Simulation summary

Cd2SSe in P3m1, Ga substituting for Cd (next to 1 S and 3 Se), 1 in 16; DFT-PBEsol; cell parameter a: 4.214 Å; cell length c: 13.76 Å; ⟨d⟩ from the doped site to its 4 NNs: 2.447 Å; ΔV/V (per-atom volumes): -0.178 %
BaCuP in P63/mmc, (11-20) surface, 8.5 Å film; DFT-PBE; surface formation energy: 0.63 J m-2
monoclinic SnGeSi₅C₅ in Cm; PET-OMat-S (machine-learned potential); V/N: 17.7 Å³ per atom
tetragonal ZnNi₂O₄ in I4₁/a, gallium on the zinc site, 1 in 4; DFT-PBEsol; substitution energy: -1.02 eV
BaAgO₂, (001) slab, about 9 Å thick (on the ordered crystal's own axes), with Rb for the outermost Ba; DFT-PBE; avg. NN distance r_NN: 2.192 Å; thickness between the outermost atoms: 6.913 Å; substituent–host nearest-neighbor distance in the film: 2.790 Å
Ga2AlN3 in P63mc, neutral Ga vacancy (site 2 of 2), 48-atom cell; DFT-PBE; calculated HOMO-LUMO gap: 0.026 eV
NaZnSb, (100) slab, about 11 Å thick, with K for the outermost Na; DFT-HSE06; ionization potential (IP): 3.08 eV
TiS3 in P21/m, sheet, 2 layers; PBE+D3(BJ); cleavage energy: 0.47 J m-2
trigonal RhPt₂ in P3̄m1, under +1.5% of biaxial strain in the (0001) plane ({111} on the underlying cubic axes); DFT-PBE; cell parameter a: 2.819 Å; cell length c: 6.694 Å
trigonal WAlN₂ in P3m1, (112̄0) surface plane, 8.9 Å film; PET-OMat-S (machine-learned potential); surface formation energy: 1.52 J m-2
tetragonal HfTiO₄ in P4̄2₁m; DFT-PBEsol; formation energy: -3.37 eV/atom [measured: HfTiO4 (orthorhombic alpha-PbO2 type, disordered, Pbcn): formation enthalpy = -2034 kJ/mol (powder, 298 K, oxide-melt solution calorimetry with tabulated oxide enthalpies)]
tetragonal BaSrZr₂O₆ in I4̄2m, (100) surface plane, 11.6 Å film; DFT-PBEsol; ionization potential (IP): 5.86 eV
monoclinic Sn₃GeSi₈ in Cm; DFT-PBEsol; cell parameter a: 15.00 Å; lattice constant b: 4.028 Å; cell length c: 9.678 Å
monoclinic Pt₂Pd₂GeSi₃ in Pm; AM05 (remark: doubtful: it includes the strain energy of another functional's geometry); formation energy: -0.65 eV/atom
Hf₂ZrSe₃S₃, freestanding sheet; WC (remark: doubtful); ionization potential (IP): 6.03 eV
wurtzite MgSe in P63mc, (11-20) surface, 6.3 Å film; DFT-PBEsol; surface formation energy: 0.50 J m-2
trigonal CoNiCu in P3m1; DFT-PBEsol; average DOS within approximately ±0.4 eV of the Fermi level: 1.058 states/eV per atom; spin polarization around the Fermi energy: -61.98 %; largest on-site spin moment: 1.612 μ_B
rhombohedral Ge₅Si in R3, indium on the silicon site (site 2 of 2), 1 in 4; DFT-PBE; substitution energy: 0.49 eV
tetragonal Ni₃Fe in I4/mmm, platinum on the nickel site (site 1 of 2), 1 in 24; r2SCAN+rVV10; average DOS within approximately ±0.4 eV of the Fermi level: 0.745 states/eV per atom; spin polarization around the Fermi energy: -62.77 %; total spin moment m_s of the cell: 40.09 μ_B; largest on-site spin moment: 3.095 μ_B
TiAl3-type Pd₃In, (100) surface plane, 4.1 Å film; DFT-PBE; electron work function: 4.68 eV
tetragonal Co₂NiSi₆ in I4/mmm, (100) surface plane, 3.8 Å film; DFT (LDA) (remark: doubtful); average DOS within approximately ±0.2 eV of the Fermi level: 0.525 states/eV per atom
cubic Ag₂O in Pn3̄m, (111) surface plane, 10.9 Å film; PET-OMat-S (machine-learned potential); surface formation energy: 0.47 J m-2
lacunar spinel V₄GaS₈ in F4̄3m, (001) surface plane, 9.6 Å film; DFT-PBEsol; avg. NN distance r_NN: 2.262 Å; distance between the top and bottom atomic planes of the slab: 7.474 Å; shortest nearest-neighbor distance: 2.195 Å
rhombohedral RbKPt₄Se₆ in R3m; DFT-PBE; cell parameter a: 7.542 Å; cell length c: 20.24 Å
rhombohedral Zn₂STe in R3m, (112̄0) surface plane, 8.1 Å film; HSE06@PBE; calculated E_g: 2.75 eV [measured: bulk ZnS0.5Te0.5 (alloy): band gap = 2.36 eV]
monoclinic OsFeNi₂B₄ in Pm; PET-OMat-S (machine-learned potential); formation energy: -0.20 eV/atom
C11b Hf₂Cu, (001) surface plane, 16.5 Å film; DFT-PBEsol; surface formation energy: 2.76 J m-2
rhombohedral CrFeO₃ in R3̄; DFT-PBE; largest on-site spin moment: 3.506 μ_B
tetragonal ThSiO₄ in I4₁/amd, (110) surface plane, 10.1 Å film; DFT-PBEsol; ionization potential (IP): 7.06 eV
B11 TiCu, (001) surface plane, 5.8 Å film; DFT-r2SCAN; electron work function: 4.20 eV
monoclinic ZrTa₂C₃ in C2/m; DFT-PBEsol; cell parameter a: 16.56 Å; lattice constant b: 3.190 Å; cell length c: 5.523 Å; conventional unit-cell parameter β: 109.4 °
trigonal TiSiC₂ in P3m1, nitrogen on the carbon site (site 2 of 8), 1 in 24; PET-OMat-S (machine-learned potential); substitution energy: -1.45 eV